Calculations on monoclinic CuNi2Co (No. 12) (-1% (001) biaxial strain) with PBEsol yield a volume of 10 Å³/atom.
With PBE, we obtain for rhombohedral Sn2CuAu (No. 146) (+1% (0001) biaxial strain) a volume of 22 Å³/atom.
Calculations on orthorhombic VTaNb2O8 (No. 35) with PET-OMat-S (machine-learned potential) (remark: not the ground state) yield a volume of 12 Å³/atom.
Calculations on orthorhombic RuTiO4 (No. 31) with MACE-MPA-0 (machine-learned potential) yield a volume of 11 Å³/atom.
Calculations on orthorhombic Pb2SSe (No. 38) with rev-vdW-DF2 yield a volume of 27 Å³/atom.
Calculations on VPO5 (C2/c) with PBEsol yield a volume of 11 Å³/atom. Experimentally, VPO5 (Pnma) has a volume of 11.87 Å³/atom (diffraction).
With PBE+D3(BJ), we obtain for orthorhombic AlB3N4 (No. 25) a volume of 10 Å³/atom.
With GFN1-xTB (tight binding), we obtain for SnSi7 (P3m1) (-2% biaxial strain in the (0001) plane) a volume of 22 Å³/atom.
With MACE-MPA-0 (machine-learned potential), we obtain for tetragonal Nb2HfN3 (No. 139) (+1.5% (110) biaxial strain) a volume of 12 Å³/atom.
With PBE, we obtain for B19 TiPt (Pmma) a volume of 16 Å³/atom. Measurements on TiPt (Pm-3m) find a volume of 16.26 Å³/atom (diffraction).
With PBEsol, we obtain for orthorhombic GeSi2O6 (No. 21) a volume of 15 Å³/atom.
With PBEsol, we obtain for tetragonal ZnCd3Pb2Se6 (No. 123) a volume of 24 Å³/atom.